Calculated properties

Within r2SCAN, monoclinic Hf3As4 in C2/m is found to have a mean distance from the As site to its first shell of neighbours of 2.692 Å.
cubic IrAl2 in Fm-3m (+1% strain applied along the [111] axis) was studied in r2SCAN, where its lattice constant a equals 5.857 Å, its density equals 8.140 g/cm³, its mean distance to the nearest neighbour equals 2.533 Å, its shortest distance from Al to its first shell of neighbours equals 2.533 Å, its longest distance from Al to its first shell of neighbours equals 2.546 Å and its mean transverse strain equals -0.348 %.
Within PET-OMat-S (machine-learned potential), monoclinic K2SnSeTe in P21/m is found to have a formation energy of -0.9 eV/atom.
trigonal TlNO2 in P3121 ((0001) in-plane biaxial strain of +1.2%) was studied in SG4, where its calculated smallest direct gap equals 1.538 eV.
Within PET-OMat-S (machine-learned potential), rhombohedral ordered Ge0.6Sn0.4S0.4Te0.6 in R3m is found to have a bulk modulus of 31 GPa.
Within PET-OMat-S (machine-learned potential), TiNbSb in P4/nmm is found to have a volume of 19 Å³/atom.
Within rigid-ion Morse (force field), TiO2 in P41212 is found to have a volume of 23 Å³/atom. Experiment gives TiO2 (P42/mnm) a volume of 10.41 Å³/atom (diffraction).
Within rSCAN, orthorhombic OsSbP in Pmn21 is found to have a volume of 18 Å³/atom.
monoclinic BeCdHg4Zn2Te8 in Cm was studied in r2SCAN, where its lattice constant a equals 30.53 Å, its lattice constant b equals 4.465 Å, its lattice constant c equals 7.756 Å, its density equals 6.737 g/cm³, its mean distance to the nearest neighbour equals 2.698 Å and its β of the conventional cell equals 104.6 °.
rhombohedral In4Al3P5As2 in R3m (6 GPa) was studied in HSE06, where its calculated smallest direct gap equals 2.185 eV.
Within SCAN+rVV10, trigonal ordered SrCd0.5Zn0.5OS in P3m1 is found to have a hole mass (harmonic mean over directions) of 0.615 m_e.
Within vdW-DF3-opt1, M'-type YTaO4 (+3.6% shear, axes [100] and [010]) is found to have a calculated band gap of 4.1 eV. When YTaO4 (P2/c) is measured, the optical gap is 5.1 eV (at an unstated temperature, from absorption and luminescence, on a powder).
Within PBEsol, PbTa2O6 in P4/mmm is found to have a volume of 14 Å³/atom.
orthorhombic AlB3N2As2 in Pmm2 was studied in rev-vdW-DF2, where its formation energy equals 0.2 eV/atom.
Al3Mo2Cu in P4/mmm (-2% biaxial strain in the (001) plane) was studied in r2SCAN+D3(BJ)-ATM, where its volume equals 14 Å³/atom.
Within r2SCAN, V2InO6 in C2/m (+2.25% biaxial strain in the (001) plane, other dimensions held) is found to have a mean distance to the nearest neighbour of 1.830 Å, a shortest distance from In to its first shell of neighbours of 2.184 Å and a longest distance from In to its first shell of neighbours of 2.249 Å.